Simulation summary

| Crystal | Symmetry | System | experiment | Method | Remark | Calculated E_gap [eV] |
|---|---|---|---|---|---|---|
| BaPb2 | #62 | - | - | hybrid DFT (HSE06) | doubtful: the gap is so narrow that the bands may be crossed or inverted | 0.1 |
| Co5Ge | #164 | at 5 gigapascals | - | DFT (PBEsol) | - | 0.0 |
| Na3Ba3As2Bi | #189 | at 3 gigapascals | - | DD-r²SCANH | - | 1.6 |
| TlUF6 | #148 | - | - | revM06 | doubtful: the k-points may have missed a band edge, or a crossing of bands | 6.6 |
| VSn2PtSe8 | #156 | +0.8% uniaxial deformation along [0001] | - | r²SCAN+rVV10 | - | 0.0 |
| lithium hexafluorohafnate | #162 | - | - | QSGW | doubtful: the step to a band edge, which was taken from another method's bands, may not hold here | 13.7 |
| LaCmBr3Cl3 | #174 | +3% uniaxial deformation along [11-20] | - | r²SCAN50 | - | 7.6 |
| krypton | #229 | at 4 gigapascals | Kr (Fm-3m) at ambient pressure: band gap = 11.59 eV | HSE06+D3 | - | 9.0 |